Computed values

HSE06 hybrid DFT run on triclinic C12H4I4Se2S4 [P-1], at a pressure of 8 GPa finished: calculated band gap = 0.23 eV
r2SCAN meta-GGA run on Mg2Hg4SSe5 [P3m1], -3% biaxial strain in the (0001) plane, other dimensions held (remark: doubtful: the gap is so narrow that the bands may be crossed or inverted) finished: calculated smallest direct gap = 0.031 eV
r2SCAN meta-GGA run on monoclinic SnNi [C2/m] finished: density = 8.999 g/cm³, mean distance to the nearest neighbour = 2.569 Å, lattice constant a = 12.65 Å, lattice constant b = 4.097 Å, lattice constant c = 5.175 Å, β of the conventional cell = 102.4 °
DFT (PBEsol) run on rhombohedral Ir2Np [R-3m] finished: density of states within about 0.4 eV of the Fermi level = 2.167 states/eV per atom, largest spin moment on one atom = 3.030 μB [measured: Ir2Np (Fd-3m): ordered moment 0.6 μB (polycrystal, for Np, 237Np Mössbauer hyperfine field)]
DFT (PBEsol) run on orthorhombic Li2SiO3 (dilithium metasilicate) [Cmc21], +1.2% uniaxial deformation along [010] finished: volume = 9.9 Å³/atom [measured: unstrained Li2SiO3 (Cmc21): volume 9.84 Å³/atom (diffraction)]
DFT (PBEsol) run on ZrFe2In [P4/mmm] finished: formation energy = -0.05 eV/atom
PET-OMAD-S (machine-learned potential) run on Cu9In4 [P-43m] (remark: without LO-TO splitting) finished: highest zone-center phonon = 227 cm-1
PET-OMat-S (machine-learned potential) run on Hg6S4SeTe [P3m1], -2% uniaxial strain along [11-20] finished: volume = 29.0 Å³/atom
PET-OMat-S (machine-learned potential) run on monoclinic Sr2V2O7 (distrontium divanadate) [C2/m] finished: shear modulus (Hill average) = 24.64 GPa, Young's modulus (Hill average) = 65.13 GPa, Poisson's ratio (Hill average) = 0.322, longitudinal speed of sound in a polycrystal = 5.241 km/s, transverse speed of sound in a polycrystal = 2.688 km/s, elastic Debye temperature = 347.1 K
DFT (PBEsol) run on monoclinic NiCo7Ge4 [C2/m] finished: calculated band gap = 0.00 eV
r2SCAN meta-GGA run on orthorhombic Co3V2Ti3 [Immm] finished: volume = 13.3 Å³/atom
r2SCAN meta-GGA run on rhombohedral In4B3N6P [R3m] finished: volume = 12.3 Å³/atom